Simulation summary

| compound | symmetry | system | theory | remark | result | measured |
|---|---|---|---|---|---|---|
| rhombohedral ZnSb2Te | R3m, no. 160 | - | rev-vdW-DF2 | - | a-axis length 4.280 angstrom; c-axis lattice parameter 23.79 angstrom; mass density 5.760 g cm⁻³; average nearest-neighbor distance 2.728 angstrom | - |
| trigonal CoAuAgSn2 | P3m1, no. 156 | FM state | PBEsol | - | a-axis length 4.353 angstrom; c-axis lattice parameter 5.664 angstrom; mass density 10.74 g cm⁻³; average nearest-neighbor distance 2.667 angstrom | - |
| monoclinic Tl2BiO5 | C2/c, no. 15 | -1.5% strain applied along the [100] axis | r2SCAN | - | a-axis length 11.37 angstrom; lattice constant b 5.828 angstrom; c-axis lattice parameter 7.813 angstrom; mass density 9.510 g cm⁻³; average nearest-neighbor distance 2.190 angstrom; minimum distance from O to its nearest neighbors 2.162 angstrom | - |
| Mg2Si | Fm-3m | +2.4% uniaxial strain along [111] | r2SCAN | - | a-axis length 6.363 angstrom; mass density 1.978 g cm⁻³; average nearest-neighbor distance 2.740 angstrom; minimum distance from Si to its nearest neighbors 2.740 angstrom; largest Si–ligand distance in the first coordination shell 2.801 angstrom; avg. transverse strain εT -0.374 % | unstrained Mg2Si (antifluorite, Fm-3m): density 1.99 g/cm³; unstrained Mg2Si (β (antifluorite), Fm-3m): a = 6.35 Å (precipitate in Al alloy matrix) |
| triclinic CuClI | P-1, no. 2 | P-1 ordered phase, 54% dissimilar pairs | PBEsol | - | a-axis length 4.103 angstrom; lattice constant b 6.443 angstrom; c-axis lattice parameter 6.609 angstrom; mass density 4.891 g cm⁻³; average nearest-neighbor distance 2.362 angstrom | - |
| monoclinic In3AlGaP2As3 | Pm, no. 6 | -2.4% strain applied along the [001] axis | HSE06 | - | a-axis length 7.177 angstrom; lattice constant b 4.164 angstrom; c-axis lattice parameter 16.70 angstrom; mass density 4.884 g cm⁻³; average nearest-neighbor distance 2.481 angstrom; minimum distance from Al to its nearest neighbors 2.418 angstrom | - |
| rhombohedral In2Al5Sb6As | R3m, no. 160 | under biaxial strain of -3% in the (0001) plane | HSE06 | - | a-axis length 4.257 angstrom; c-axis lattice parameter 76.71 angstrom; mass density 4.841 g cm⁻³; average nearest-neighbor distance 2.631 angstrom; minimum distance from As to its nearest neighbors 2.558 angstrom; largest As–ligand distance in the first coordination shell 2.640 angstrom | - |
| beta-SrGeP2O8 | - | under biaxial strain of -1.2% in the (001) plane | r2SCAN | - | a-axis length 7.758 angstrom; lattice constant b 5.027 angstrom; c-axis lattice parameter 7.404 angstrom; mass density 4.041 g cm⁻³; average nearest-neighbor distance 1.639 angstrom; minimum distance from P to its nearest neighbors 1.505 angstrom | - |
| monoclinic Mn2SeTe | Cm, no. 8 | - | r2SCAN | - | a-axis length 7.384 angstrom; lattice constant b 4.310 angstrom; c-axis lattice parameter 7.040 angstrom; mass density 4.691 g cm⁻³; average nearest-neighbor distance 2.577 angstrom; β angle of the conventional unit cell 90.62 ° | - |
| hexagonal MgWN2 | P6_3/mmc, no. 194 | under biaxial strain of +2% in the (0001) plane | HSE06 | - | a-axis length 2.958 angstrom; c-axis lattice parameter 10.48 angstrom; mass density 9.883 g cm⁻³; average nearest-neighbor distance 2.143 angstrom; minimum distance from Mg to its nearest neighbors 2.170 angstrom; largest Mg–ligand distance in the first coordination shell 2.170 angstrom | unstrained MgWN2 (P63/mmc): a = 2.911, c = 10.586 Å (laboratory powder XRD) |
| monoclinic XeC2O4F2 | C2/m, no. 12 | P = 1.5 GPa | rVV10 | - | a-axis length 6.121 angstrom; lattice constant b 9.693 angstrom; c-axis lattice parameter 4.642 angstrom; mass density 3.108 g cm⁻³; average nearest-neighbor distance 1.466 angstrom; minimum distance from O to its nearest neighbors 1.172 angstrom | - |
| rhombohedral CdAl4Sb4Se | R3m, no. 160 | +1.2% strain applied along the [11-20] axis | HSE06 | - | a-axis length 4.361 angstrom; c-axis lattice parameter 53.21 angstrom; mass density 4.436 g cm⁻³; average nearest-neighbor distance 2.622 angstrom; minimum distance from Al to its nearest neighbors 2.412 angstrom; largest Al–ligand distance in the first coordination shell 2.681 angstrom | - |
| rhombohedral WTi2Mo2C5 | R3m, no. 160 | - | r2SCAN | - | a-axis length 3.065 angstrom; c-axis lattice parameter 37.94 angstrom; mass density 8.577 g cm⁻³; average nearest-neighbor distance 2.167 angstrom | - |
| tetragonal YAu2Al2 | I4/mmm, no. 139 | - | r2SCAN | doubtful: the k-mesh, or the interpolation on it, may be too coarse | a-axis length 4.129 angstrom; c-axis lattice parameter 11.53 angstrom | - |
| cubic Rb2AgBiBr6 | Fm-3m, no. 225 | -2% strain applied along the [111] axis | r2SCAN | - | a-axis length 11.26 angstrom; mass density 4.499 g cm⁻³; average nearest-neighbor distance 3.022 angstrom; minimum distance from Ag to its nearest neighbors 2.787 angstrom; largest Ag–ligand distance in the first coordination shell 2.787 angstrom; avg. transverse strain εT 0.772 % | - |
| monoclinic Y5Ge2O12 | C2/m, no. 12 | - | r2SCAN | - | a-axis length 12.24 angstrom; lattice constant b 5.732 angstrom; c-axis lattice parameter 7.203 angstrom; mass density 5.376 g cm⁻³; average nearest-neighbor distance 2.078 angstrom; β angle of the conventional unit cell 107.1 ° | - |
| tetragonal SnPb4S2Te3 | I4mm, no. 107 | under biaxial strain of -1.6% in the (001) plane | HSE06 | - | a-axis length 4.385 angstrom; c-axis lattice parameter 31.76 angstrom; mass density 7.582 g cm⁻³; average nearest-neighbor distance 2.956 angstrom; minimum distance from Te to its nearest neighbors 3.079 angstrom; largest Te–ligand distance in the first coordination shell 3.684 angstrom | - |
| monoclinic Tl5Br4I | C2/m, no. 12 | - | r2SCAN | - | a-axis length 15.80 angstrom; lattice constant b 4.783 angstrom; c-axis lattice parameter 11.68 angstrom; mass density 6.343 g cm⁻³; average nearest-neighbor distance 3.341 angstrom; β angle of the conventional unit cell 119.4 ° | - |
| trigonal ZrSnSe2Te2 | P-3m1, no. 164 | under biaxial strain of +1.5% in the (0001) plane | r2SCAN+D3(BJ) | - | a-axis length 3.993 angstrom; c-axis lattice parameter 12.95 angstrom; mass density 5.786 g cm⁻³; average nearest-neighbor distance 2.827 angstrom; minimum distance from Sn to its nearest neighbors 2.918 angstrom; largest Sn–ligand distance in the first coordination shell 2.918 angstrom | - |
| monoclinic BiO2 | C2/c, no. 15 | - | PBEsol | - | a-axis length 12.30 angstrom; lattice constant b 5.209 angstrom; c-axis lattice parameter 5.582 angstrom; mass density 9.446 g cm⁻³; average nearest-neighbor distance 2.118 angstrom; β angle of the conventional unit cell 108.7 ° | a = 12.367, b = 5.118, c = 5.567 Å (powder diffraction, on the paper's own axes) |
| La2Cu2Cd | Immm | - | PBEsol | - | a-axis length 4.531 angstrom; lattice constant b 5.973 angstrom; c-axis lattice parameter 8.342 angstrom; mass density 7.610 g cm⁻³; average nearest-neighbor distance 2.775 angstrom | - |
| cubic BaSrTiRuO6 | F-43m, no. 216 | - | r2SCAN | - | a-axis length 7.916 angstrom; mass density 6.292 g cm⁻³; average nearest-neighbor distance 2.136 angstrom; minimum distance from Ti to its nearest neighbors 1.968 angstrom; largest Ti–ligand distance in the first coordination shell 1.968 angstrom | - |
| tetragonal In3Sb2As | I4/mmm, no. 139 | - | r2SCAN | - | a-axis length 4.223 angstrom; c-axis lattice parameter 17.89 angstrom; mass density 6.903 g cm⁻³; average nearest-neighbor distance 2.902 angstrom; minimum distance from In to its nearest neighbors 2.814 angstrom; largest In–ligand distance in the first coordination shell 3.132 angstrom | - |
| hexagonal Ti3ZrBi2P2 | P-6m2, no. 187 | P = 10 GPa | r2SCAN | - | a-axis length 3.626 angstrom; c-axis lattice parameter 25.51 angstrom; mass density 8.172 g cm⁻³; average nearest-neighbor distance 2.534 angstrom; minimum distance from Bi to its nearest neighbors 2.827 angstrom; largest Bi–ligand distance in the first coordination shell 2.945 angstrom | - |
| cubic ZrFeCo4 | F-43m, no. 216 | - | PBEsol | - | a-axis length 6.640 angstrom; mass density 8.684 g cm⁻³; average nearest-neighbor distance 2.474 angstrom; minimum distance from Co to its nearest neighbors 2.335 angstrom; largest Co–ligand distance in the first coordination shell 2.361 angstrom | - |
| rhombohedral Tl2O | R-3m, no. 166 | - | r2SCAN+D3(BJ) | - | a-axis length 3.521 angstrom; c-axis lattice parameter 38.35 angstrom; mass density 10.28 g cm⁻³; average nearest-neighbor distance 2.532 angstrom | a = 3.516, c = 37.84 Å (anti-CdI2 polytype, rhombohedral), density 10.36 g/cm³ (rhombohedral) |
| tetragonal Pt2NiAl3 | P-4m2, no. 115 | P = 8 GPa | r2SCAN | - | a-axis length 3.995 angstrom; c-axis lattice parameter 5.891 angstrom; mass density 9.355 g cm⁻³; average nearest-neighbor distance 2.481 angstrom; minimum distance from Ni to its nearest neighbors 2.486 angstrom; largest Ni–ligand distance in the first coordination shell 2.486 angstrom | - |
| 1T-Sc2CCl2 | P-3m1, no. 164 | - | rVV10 | - | a-axis length 3.452 angstrom; c-axis lattice parameter 8.859 angstrom; mass density 3.140 g cm⁻³; average nearest-neighbor distance 2.448 angstrom | a = 3.399, c = 8.858 Å (1T) |
| orthorhombic Ru3Ni | Imm2, no. 44 | - | r2SCAN | - | a-axis length 2.697 angstrom; lattice constant b 8.365 angstrom; c-axis lattice parameter 4.558 angstrom; mass density 11.69 g cm⁻³; average nearest-neighbor distance 2.583 angstrom | - |
| trigonal NbV5 | P-3m1, no. 164 | - | r2SCAN | - | a-axis length 4.307 angstrom; c-axis lattice parameter 5.266 angstrom; mass density 6.822 g cm⁻³; average nearest-neighbor distance 2.556 angstrom; minimum distance from Nb to its nearest neighbors 2.633 angstrom; largest Nb–ligand distance in the first coordination shell 2.652 angstrom | - |
| trigonal Ge5Si10C | P3m1, no. 156 | under biaxial strain of -1% in the (0001) plane | r2SCAN | - | a-axis length 3.765 angstrom; c-axis lattice parameter 25.25 angstrom; mass density 3.513 g cm⁻³; average nearest-neighbor distance 2.280 angstrom; minimum distance from Si to its nearest neighbors 1.925 angstrom; largest Si–ligand distance in the first coordination shell 2.417 angstrom | - |
| TaWMo2Co12 | P-6m2 | -2% biaxial strain in the (0001) plane | r2SCAN | - | a-axis length 4.973 angstrom; c-axis lattice parameter 8.324 angstrom; mass density 11.77 g cm⁻³; average nearest-neighbor distance 2.434 angstrom; minimum distance from W to its nearest neighbors 2.487 angstrom; largest W–ligand distance in the first coordination shell 2.530 angstrom | - |